Calculated properties

C14 ScMn2 by DFT-LDA → spin moment of Mn 0.00 μB
lanthanum zirconium oxide (space group Fd-3m, #227) by hybrid DFT (HSE06) → volume 14 Å³/atom; vs measured: volume = 14.35 Å³/atom (diffraction)
B2 TiOs (space group Pm-3m, #221) by DFT (r2SCAN) → cohesive energy 7.17 eV per atom
tin hexaselenohypodiphosphate (space group P2_1/c, #14) by r2SCANh → energy of formation -0.3 eV/atom
CsYHgSe3 (space group Cmcm, #63) by B3LYP → calculated least direct gap 2.57 eV; vs measured: band gap = 2.54 eV (orthorhombic, single crystal, (001) face, measured on (001) crystal face)
PbCrO4 (space group P21/c) by HSEsol → elastic constant C33 61.0 GPa, elastic constant C44 27.7 GPa, elastic constant C66 18.1 GPa
mercury monochloride (space group I4/mmm, #139) by hybrid DFT (HSE06) → volume 31 Å³/atom; vs measured: volume = 27.35 Å³/atom (diffraction)
tetragonal thallium indium selenide by DFT (PBEsol) → isotropic shear modulus 14.9 GPa, isotropic Young's modulus 38.4 GPa, isotropic Poisson's ratio 0.287, elastic constant C11 46.3 GPa, elastic constant C12 18.0 GPa, elastic constant C13 17.5 GPa; vs measured: C11 = 42.11 GPa (single crystal, ultrasonic pulse-echo overlap), C12 = 12.59 GPa (single crystal, ultrasonic pulse-echo overlap), C13 = 8.93 GPa (single crystal, ultrasonic pulse-echo overlap)
strontium dihydroxide (space group Pnma, #62) by BEEF-vdW → energy of formation -1.8 eV/atom; vs measured: formation enthalpy = -959 kJ/mol (298 K)
Sc3CrO6 (space group R-3, #148) by optB88-vdW → lattice constant a 8.795 Å, lattice constant c 10.229 Å; vs measured: a = 8.82, c = 10.22 Å
α-manganous sulfate by BLYP → spin moment of Mn 4.12 μB; vs measured: ordered moment = 4.8 μB (orthorhombic, for Mn, 4.2 K)
heptachromium tricarbide (space group Pnma, #62) by revPBE+D3 → volume 9 Å³/atom; vs measured: volume = 9.63 Å³/atom (diffraction)